breithauptite (NiSb) [P63/mmc]
functional: r2SCAN
net spin moment: 0.00 μB per atom

NaY(CN₂)₂ [C2/m]
functional: r2SCAN
V/N: 14.2 Å3/atom

CsCaCl3 [P63/mmc]
functional: r2SCAN+rVV10
formation energy from the elements: -2.68 eV atom⁻¹

Li₅SbO₄ [P2₁/m]
functional: a learned potential, on a structure that the potential relaxed and DFT didn't
volume after relaxation with a machine-learning interatomic potential instead of DFT: 11.92 Å3/atom
formation energy from a machine-learning potential on its own relaxed structure without DFT relaxation: -1.955 eV atom⁻¹
MLIP energy above competing phases (MLIP-relaxed structure, no DFT relaxation): 85 meV per atom

RbKMo₂F₆ [I4/mmm]
functional: r2SCAN+U
maximum magnetic moment on an individual atom: 2.26 μ_B
μ_0M_s: 0.00 T
min(E_non-FM) − EFM: -61 meV per magnetic atom

TlAuF2 [I4/mcm]
functional: r2SCAN
net spin moment: 0.00 μB per atom

Na₂HfS₃ [C2/m]
functional: G₀W₀@r2SCAN, before the exciton
calculated fundamental gap from G0W0 without electron–hole interaction: 3.61 eV

La5Cr3Tc3O18 [P3]
functional: r2SCAN
formation energy from the elements: -2.82 eV atom⁻¹

Cs₂AlF₅ [P4/mmm]
functional: PBEsol, harmonic
minimum PBEsol ω_opt at Γ (< 0 if imaginary): 53 cm-1
highest zone-centre vibrational frequency in PBEsol neglecting LO–TO splitting: 608 cm-1
lowest phonon frequency at cell-doubling q-points (PBEsol, negative if imaginary): 13 cm-1
most negative imaginary-mode wavenumber calculated with the PBEsol functional (0 if none): 0 cm-1
maximum phonon frequency (PBEsol): 658 cm-1
PBEsol mean phonon frequency ⟨ω⟩: 245 cm-1

Rb₂CoPdF₆ [P4/mmm], transition: Néel
functional: PBE+U linear response, Monte Carlo
antiferromagnetic ordering temperature T_N from linear-response exchange parameters: 353 K

Bi₂Se₂S [Pnma]
functional: HSE06
calculated lowest direct bandgap: 1.68 eV

TiAuIn [F4̄3m]
functional: r2SCAN
formation energy from the elements: -0.38 eV atom⁻¹

Li₃CeSb₂ [P3̄m1]
functional: r2SCAN
V/N: 22.9 Å3/atom

LuScF₆ [Fm3̄m]
functional: r2SCAN, averaged at 300 K
⟨mh*⟩: 10.98 mₑ

EuOs₂Si₂ [I4/mmm]
functional: r2SCAN
net spin moment: 1.39 μB per atom

SbAs₃Se₆ [P1]
functional: r2SCAN+rVV10
crystallographic density Dx: 5.08 g/cm3
energy relative to competing phases: 9 meV per atom
E_coh: 2.98 eV atom⁻¹

ReCo₃B₂ [P6/mmm]
functional: PBE
crystallographic density Dx: 11.16 g/cm3
energy relative to competing phases: 245 meV per atom
E_coh: 5.94 eV atom⁻¹
density of states at the Fermi level: 0.76 per eV per atom

Sm2Tc2O7 [Fd-3m]
functional: r2SCAN
formation energy from the elements: -2.71 eV atom⁻¹

NiPdTe [P4/nmm]
functional: r2SCAN+rVV10
formation energy from the elements: -0.18 eV atom⁻¹

SrGe₂Br₆ [R3]
functional: vdW-DF-cx
net spin moment: 0.00 μB per atom

LaRhP [P6₃/mmc]
functional: PBEsol
net spin moment: 0.00 μB per atom

VMo₂S₄ [C2/m]
functional: PBE
V/N: 16.2 Å3/atom
lab value: volume = 16.03 Å³/atom (diffraction)

ScU3Sb2Te3 [P63/mcm]
functional: r2SCAN+rVV10
net spin moment: 1.07 μB per atom

Na₂CuP [Cmcm]
functional: PBE
net spin moment: 0.00 μB per atom